First-principles data

At the DFT-PBE level, CaCd2As2 (space group P-3m1) (ε_biax = +3% in the (0001) plane) shows an out-of-plane strain ε⊥ for the (0001) orientation of -2.034 %.
According to r2SCAN+D3(BJ), WMo3SeTe7 (space group Pm) has an a of 6.240 Å, a b of 3.468 Å, a cell parameter along the c axis of 13.97 Å, a ρ of 7.933 g cm⁻³, an avg. NN distance rNN of 2.711 Å and an interaxial angle β in the conventional cell of 91.69 deg.
According to PBE+D3(BJ), Sr3P4 (space group Fdd2) has an electron effective mass of 0.76 m_0.
According to DFT-r2SCAN, Ta2Nb4C3N3 (space group P3m1) has a D(E) averaged from about 0.4 eV below to about 0.4 eV above EF of 0.375 states/eV per atom.
According to PBE+U, RbMnTlF6 (space group Imma) has a V/N of 19.9 Å³/atom.
At the DFT (LDA) level, DyY (space group P-6m2) (+0.8% uniaxial deformation along [0001]) shows an a of 3.473 Å, a cell parameter along the c axis of 5.545 Å, a ρ of 7.209 g cm⁻³, an avg. NN distance rNN of 3.421 Å, a minimum first-shell distance around Dy of 3.421 Å and a distance from Dy to its farthest first-shell neighbor of 3.473 Å.
At the Stillinger-Weber (force field) level, CdHgZnTe3 (space group P3m1) (remark: without LO-TO splitting) shows a highest optical phonon frequency at Γ of 264 1/cm.
At the PET-MAD-S 1.6 (machine-learned potential) level, RbC8 (space group P6/mmm) shows an incompressibility of 85 GPa.
According to PW91, TiMoCo (space group Ima2) (+2.4% biaxial strain in the (100) plane) has a D(E) averaged from about 0.2 eV below to about 0.2 eV above EF of 1.091 states/eV per atom.
When PtO (P42/mmc) is measured, the volume is 12.34 Å³/atom (diffraction). At the AM05 level, PtO (space group P42/mmc) shows a V/N of 12.7 Å³/atom.
According to PBE+D3(BJ), WMo2VS8 (space group Pmm2) has a V/N of 17.0 Å³/atom.
According to r2SCAN+rVV10, NaTiS2 (space group R-3m) (on the lattice of NaCrS2) has a D(E) averaged from about 0.2 eV below to about 0.2 eV above EF of 0.314 states/eV per atom, a mean Fermi speed of 2.623 10⁵ m/s, a degree of spin polarisation around EF of 72.17 % and a largest local spin magnetic moment μ_spin of 0.838 μB.
At the DFT-PBEsol level, La2CrVO6 (space group R-3) (remark: not the ground state) shows a magnetic moment of 0.50 Bohr magnetons per atom.
At the vdW-DF-cx level, LiSbO2 (space group P4mm) (+1.6% uniaxial deformation along [110]) (remark: doubtful: it relaxed to a cell whose proportions differ from the given one's by over 8%) shows a computed minimum vertical band gap of 1.291 eV.
According to r2SCAN+rVV10, Sc2Se3 (space group R-3m) has a softest optical mode frequency at q = 0 (negative if unstable) of 68.20 1/cm.
At the DFT-PBE level, RhCo3 (space group Cmmm) shows a magnetic moment of 1.46 Bohr magnetons per atom.